Simulation summary

[r2SCAN] CaIr4Ga4 [P4/mmm]: bulk modulus = 160 GPa
[PBE] GeIrS [P21/c]: density = 9.70 g/cm³, energy above competing phases = -103 meV/atom, cohesive energy = 5.17 eV/atom
[HSE06] Ca3S2Br2 [R-3m]: calculated band gap = 4.1 eV
[r²SCAN+rVV10] Cs7Th6Br6Cl25 [R-3, No. 148]: density = 4.61 g/cm³, cohesive energy = 4.37 eV/atom
[r2SCAN] GdCrB4 [Cmmm, No. 65]: largest atomic moment = 6.95 μB, magnetisation = 0.00 T, size of the spin polarisation at Fermi level = 0.0 %, lead of parallel spins over the best other order = -130 meV per magnetic atom
[r2SCAN] CsMn3CdAs3 [P2221, No. 17]: largest atomic moment = 4.15 μB, magnetisation = 0.00 T, lead of parallel spins over the best other order = -320 meV per magnetic atom
[r2SCAN] Th2Fe12Co3Ga2 [R-3m, No. 166]: largest atomic moment = 2.82 μB, magnetisation = 1.49 T, size of the spin polarisation at Fermi level = 49 %, lead of parallel spins over the best other order = 129 meV per magnetic atom
[r2SCAN] AgCuFeF6 [C2]: volume = 14 Å³ per atom
[HSE06] MnO [Pbca]: energy of formation = -1.9 eV per atom [measured: MnO (manganosite, Fm-3m): formation enthalpy -385.22 kJ/mol (298 K, calorimetry)]
[r²SCAN+rVV10] NdInSb2 [Cmcm, No. 63] (remark: 4f moments left out): net moment = 0.0 μB per atom
[r2SCAN] Sr2NiTeO6 [P-1, No. 2]: energy of formation = -2.1 eV per atom
[r2SCAN] Rb3InV2O8 [P-3m1]: volume = 17 Å³ per atom
[r²SCAN+rVV10] scheelite-type AgReO4: energy of formation = -1.4 eV per atom [measured: formation enthalpy -1.271 eV/atom (evaluated thermochemical data)]
[r2SCAN] HfIr2Si2 [P-3m1, No. 164]: energy of formation = -0.7 eV per atom
[HSE06] BaTeF6 [R-3m, No. 166]: calculated least direct gap = 5.18 eV
[r2SCAN] Li3BeTeBr3 [P3m1, No. 156]: net moment = 0.0 μB per atom
[r²SCAN+rVV10] CuSe6Cl2 [P-1, No. 2]: volume = 25 Å³ per atom
[r²SCAN+rVV10] Tl4ZrO4 [P42/m, No. 84]: energy of formation = -1.7 eV per atom
[r2SCAN] ordered Cs0.5Rb0.5TlF3 [R3, No. 146]: density = 5.80 g/cm³, cohesive energy = 3.52 eV/atom
[r²SCAN+U] post-spinel Mn3O4: density = 5.32 g/cm³, energy above competing phases = 42 meV/atom [measured: Mn3O4 (hausmannite, I41/amd): density 4.84 g/cm³ (given as specific gravity)]
[PBEsol+DMFT at 600 K with a fixed double counting] L21 Co2NbSn, double counting: fixed, kelvin: 600: magnetic ions' share of the states at the poorer edge of the gap by DMFT, taken as 0 if there is no gap or a wide band sets it = 0.0 %
[r2SCAN] Fe(OH)2F [C2]: energy of formation = -1.6 eV per atom
[r²SCAN+U] Li2NiFe2O5 [C2/m, No. 12]: density = 4.82 g/cm³, energy above competing phases = 17 meV/atom
[r²SCAN+D4] SbPO3F2 [P1, No. 1]: net moment = 0.0 μB per atom